Simulation summary

crystal & space group & system & experiment & theory & remark & result \\
\hline
TaWCo$_{6}$ & P$\bar{6}$m2 & biaxial ε$_{∥}$ = +0.75%, (0001) plane & - & LDA & - & volume 11.2 Å³ per atom \\
CsTlCl$_{3}$ & Fm$\bar{3}$m & biaxial ε$_{∥}$ = -3%, (001) plane & - & PBE & - & hole mass (harmonic mean over directions) 0.509 m_e \\
WReO6 & P4/mmm & +3% biaxial strain in the (110) plane & - & WC & - & volume 14.1 Å³ per atom \\
rock salt TiN & Fm$\bar{3}$m & biaxial ε$_{∥}$ = -1.5%, (110) plane & unstrained TiN (Fm-3m): volume = 9.49 Å³/atom (diffraction) & PBE & - & volume 9.4 Å³ per atom \\
ordered AlP$_{0.5}$As$_{0.5}$ & R$\bar{3}$m & - & - & PBEsol & - & volume 17.0 Å³ per atom \\
Hf$_{2}$ZrNbO$_{8}$ & Pmm2 & - & - & PBEsol & - & formation energy -3.31 eV per atom \\
HfO2 & Pca21 & - & HfO2 (phase not stated): band gap = 6.0 eV (gate dielectric) & HSE06 & - & calculated band gap 6.00 eV \\
2H-Si & - & - & Si (diamond, Fd-3m): bulk modulus = 99 GPa & PBE & - & bulk modulus 88 GPa \\
FeMoPBi & Pm & - & - & PBE & - & mean distance from the Bi site to its first shell of neighbours 2.962 Å \\
Li3In2Bi2 & C2/m & - & - & PBEsol & - & lattice constant a 13.60 Å; lattice constant b 4.508 Å; lattice constant c 5.647 Å; density 6.860 g/cm³; mean distance to the nearest neighbour 2.806 Å; β of the conventional cell 110.8 ° \\
ordered Ga$_{0.25}$Al$_{0.75}$N & Pm & biaxial ε$_{∥}$ = +1%, (010) plane & - & LDA & - & hole mass (harmonic mean over directions) 0.692 m_e \\
CdHgSSe & P3m1 & - & - & Stillinger-Weber (force field) & without LO-TO splitting & highest zone-center phonon 344 cm⁻¹ \\